{"formula": "YInO3", "sg": "P63cm, hexagonal", "xc": "revPBE", "ΔHf [eV per atom]": -2.41}
{"formula": "sillenite Bi12TiO20", "xc": "DFT (r2SCAN)", "ΔHf [eV per atom]": -1.48}
{"formula": "wurtzite ZnS", "sg": "P63mc, hexagonal", "xc": "DFT (PBEsol)", "ΔHf [eV per atom]": -0.82, "observed": "ZnS (cubic, F-43m): formation enthalpy -205.2 kJ/mol (298 K)"}
{"formula": "ZrCl4", "sg": "P2/c, monoclinic", "xc": "HSE06+D3", "ΔHf [eV per atom]": -2.03, "observed": "formation enthalpy -980.5 kJ/mol (single crystal, 298 K)"}
{"formula": "Hg7InS6Cl5", "sg": "P-1, triclinic", "xc": "r2SCANh", "ΔHf [eV per atom]": -0.62}
{"formula": "Dy2S3", "sg": "Pnma, orthorhombic", "xc": "rev-vdW-DF2", "ΔHf [eV per atom]": -2.21}
{"formula": "beta-brass (CuZn)", "sg": "Pm-3m, cubic", "xc": "optB88-vdW", "ΔHf [eV per atom]": -0.08, "observed": "formation enthalpy -23.9 kJ/mol"}
{"formula": "rock-salt LaSe", "sg": "Fm-3m", "xc": "BEEF-vdW, with its ensemble's spread", "ΔHf [eV per atom]": -1.98, "observed": "formation enthalpy -398.5 kJ/mol (298.15 K, derived from measured atomisation enthalpy, Knudsen effusion mass spectrometry)"}
{"formula": "Ba3P3O10Cl", "sg": "Pca21, orthorhombic", "xc": "revTPSS", "ΔHf [eV per atom]": -2.74}
{"formula": "rhombohedral GaF3", "xc": "HSEsol", "ΔHf [eV per atom]": -2.82, "observed": "formation enthalpy -1163 kJ/mol (298 K)"}
{"formula": "NaInO2", "sg": "R-3m, rhombohedral", "xc": "rev-vdW-DF2", "ΔHf [eV per atom]": -1.77}
{"formula": "Magnéli phase V5O9", "xc": "DFT (PBEsol)", "ΔHf [eV per atom]": -2.42, "observed": "formation enthalpy -3380.4 kJ/mol (298 K)"}
{"formula": "B2 PdAl", "xc": "r2SCAN-L", "ΔHf [eV per atom]": -0.81, "observed": "PdAl (phase not stated): formation enthalpy -180 kJ/mol"}
{"formula": "Cr5B3", "sg": "I4/mcm, tetragonal", "xc": "DFT (r2SCAN)", "ΔHf [eV per atom]": -0.28, "observed": "formation enthalpy -248.9 kJ/mol, or -0.3225 eV/atom (tetragonal, 298 K)"}
{"formula": "Li2In2GeS6", "sg": "Cc, monoclinic", "xc": "HSE06+D3", "ΔHf [eV per atom]": -0.91}
{"formula": "Ta5Ge3", "sg": "I4/mcm", "xc": "revTPSS", "ΔHf [eV per atom]": -0.49}
{"formula": "Mg3Sb2", "sg": "P-3m1, trigonal", "xc": "MS2", "ΔHf [eV per atom]": -0.37, "observed": "formation enthalpy -68.1 kcal/mol"}
{"formula": "LuN", "sg": "Fm-3m", "xc": "DFT (PBE)", "ΔHf [eV per atom]": -1.76, "observed": "formation enthalpy -72.2 kcal/mol (NaCl type)"}
{"formula": "BaZnP2O7", "sg": "P-1", "xc": "RPBE", "ΔHf [eV per atom]": -2.24}
{"formula": "Li2SiO3", "sg": "Cmc21, orthorhombic", "case": "on the r2SCAN structure", "xc": "RPA", "ΔHf [eV per atom]": -2.79, "observed": "formation enthalpy -1648.1 kJ/mol (298 K)"}
{"formula": "Ba2V4Te3O18", "sg": "C2/c", "xc": "optB88-vdW", "ΔHf [eV per atom]": -2.31}
{"formula": "Be4B", "sg": "P4/nmm, tetragonal", "xc": "vdW-DF2", "ΔHf [eV per atom]": -0.03, "observed": "formation enthalpy -18.8 kcal/mol (298 K)"}
{"formula": "orthorhombic Mo2C", "xc": "PET-OMATPES (a learned potential that was trained on r2SCAN), at its own relaxed structure and not DFT's", "ΔHf [eV per atom]": -0.14, "observed": "formation enthalpy -52.3 kJ/mol (orthorhombic, 298 K)"}
{"formula": "Hg3Se2Br2", "sg": "C2/m, monoclinic", "xc": "revTPSS", "ΔHf [eV per atom]": -0.37}